DFT results

Compound & Space group & System & Theory & Result & observed \\
\hline
orthorhombic K$_2$ZnSe$_2$ & Ibam & - & HSE06 hybrid DFT & calculated band gap E$_g$ 3.14 eV & band gap 3.4 eV (powder, diffuse reflectance) \\
tetragonal W$_6$PtRh & P4/mmm & - & rSCAN & calculated band gap E$_g$ 0.00 eV & - \\
monoclinic HfPtS$_2$Se$_2$ & Cm & - & rVV10 & average distance from the Pt site to its 6 nearest neighbors 2.537 angstrom & - \\
monoclinic Hf$_2$ZrTiSe$_8$ & P2 & - & r2SCAN+rVV10 & calculated band gap E$_g$ 0.37 eV & - \\
HfPdPtAl & F-43m & - & MS-PBEl & DOS within ~0.2 eV of E$_F$ 0.513 states/eV per atom; mean Fermi speed 5.341 10⁵ m/s & - \\
tetragonal Zr$_3$SiO$_8$ & I$\bar{4}$2m & - & MACE-MPA-0 (machine-learned potential) & mean atomic volume 11.2 Å3/atom & - \\
orthorhombic PtRh$_3$Al & Imm2 & - & DFT (PBEsol) & Θ$_D$ (elastic) 387.3 K & - \\
trigonal PbZn$_7$O$_8$ & P3m1 & +1.5% (0001) biaxial strain & DFT (PBEsol) & hole effective mass (harmonic mean over directions) 2.052 m₀; strain energy per atom 3.007 meV/atom; mean in-plane stress σ$_∥$ (positive = tensile) 2.681 GPa & - \\